Within HSE06, BaSr3Ti4O12 [P4/mmm] is found to have a calculated band gap of 3.3 eV. Experiment gives Ba0.25Sr0.75TiO3 (alloy, Pm-3m) a band gap of 3.4 eV (film, UV-vis spectrophotometry).

Within r²SCAN, Ta₁₈IrGe₁₁ [C2, No. 5] (spin-restricted) is found to have a volume of 17 Å³/atom.

Cs2LiNbO4 [Cmc21] was studied in r²SCAN, where its volume equals 20 Å³/atom.

CaMg₃Cu [Cmmm, No. 65] was studied in r²SCAN, where its density equals 2.57 g/cm³, its energy above competing phases equals 27 meV/atom, its cohesive energy equals 2.32 eV/atom and its states at Fermi level equals 0.45 per eV per atom.